| Crystal | Space group | experiment | Theory | Result |
|---|---|---|---|---|
| Na2Cu8Se5 | P3m1 | - | HSE06 | calculated band gap 0.00 eV |
| MnMgS<sub>2</sub> | #17 | - | HSE06 | calculated band gap 3.17 eV |
| Sb<sub>2</sub>Te<sub>2</sub>Se | #166 | Sb2Te2Se (alloy, R-3m): band gap = 0.42 eV (98 K, FTIR) | r2SCAN+rVV10 | calculated band gap 0.00 eV |
| SrLi<sub>4</sub>P<sub>2</sub> | #166 | - | LAK | density 2.36 g/cm³; energy above competing phases -11 meV/atom |